Simulation summary

## TiCoCu2 (Pmmm)
GGA-PBE results
density of states within about 0.2 eV of the Fermi level: 0.617 states/eV per atom
mean Fermi velocity: 3.176 10⁵ m/s
spin polarisation near the Fermi level: -19.21 %
largest spin moment on one atom: 0.618 μB

## TaNb5P6 (Imm2), -2.4% biaxial strain in the (010) plane
optB88-vdW results
theoretical band gap: 0.00 eV

## ordered Sn0.2Si0.8C (R3m), at 12 GPa
GGA-PBE results
lowest optical phonon at the zone centre (negative if imaginary): 97.11 cm⁻¹

## GaScAl2O6 (Pmma), Pmma order with 67% unlike pairs
LDA results
remark: doubtful: it includes the strain energy of another functional's geometry
formation energy: -3.09 eV/atom

## BaBiO2Br (I4mm), +2% uniaxial strain along [110]
PBEsol+D3(BJ) results
volume: 21.5 Å³/atom

## CsKMoF6 (F-43m), +1.6% uniaxial strain along [111]
PET-OMat-S (machine-learned potential) results
energy relative to the unstrained cell: -0.600 meV/atom
uniaxial stress, positive in tension: -0.187 GPa

## TaNbCo3Cu3 (P-6m2), +1.2% biaxial strain in the (11-20) plane
r²SCAN results
lattice constant a: 5.241 Å
lattice constant c: 4.252 Å
density: 10.65 g/cm³
mean distance to the nearest neighbour: 2.510 Å
shortest distance from Co to its first shell of neighbours: 2.490 Å
longest distance from Co to its first shell of neighbours: 2.714 Å

## SnSiO4 (P21), +3% biaxial strain in the (001) plane
MACE-MPA-0+D3(BJ) (machine-learned potential) results
energy relative to the unstrained cell: 3.824 meV/atom
mean in-plane stress, positive in tension: 1.190 GPa

## Ba2LaTaO6 (R-3), at 8 GPa
GGA-PBE results
lattice constant a: 6.097 Å
lattice constant c: 14.53 Å
density: 7.354 g/cm³
mean distance to the nearest neighbour: 2.164 Å
shortest distance from O to its first shell of neighbours: 1.996 Å
longest distance from O to its first shell of neighbours: 1.996 Å

## 2H-GaCuO2 (P63/mmc), at 3 GPa
GLLB-SC results
theoretical band gap: 1.96 eV
experiment: GaCuO2 (phase not stated) at ambient pressure: optical gap 3.6 eV (direct absorption edge, at F and L points)

## In5AlSb6 (P3m1)
SCAN results
remark: doubtful: it includes the strain energy of another functional's geometry
formation energy: -0.17 eV/atom

## WMoS2Se2 (P-6m2), +2% uniaxial strain along [1-100], other dimensions held
optB88-vdW results
theoretical smallest direct gap: 1.037 eV
experiment: WMoS2Se2 (alloy, P63/mmc): optical gap 1.74 eV (nanostructure, UV-Vis absorbance)